simple cubic Ge
functional: PET-OMAD-S (machine-learned potential)
mean atomic volume: 19 Å³ per atom
expt.: Ge (Fd-3m): volume = 22.63 Å³/atom (diffraction)

CoAl$_{3}$ (Pm$\bar{3}$m)
functional: PET-OMat-S (machine-learned potential)
speed of sound (longitudinal, polycrystalline): 7.093 km s⁻¹
shear sound speed (polycrystalline): 3.806 km s⁻¹
Debye characteristic temperature from elastic data: 530.4 K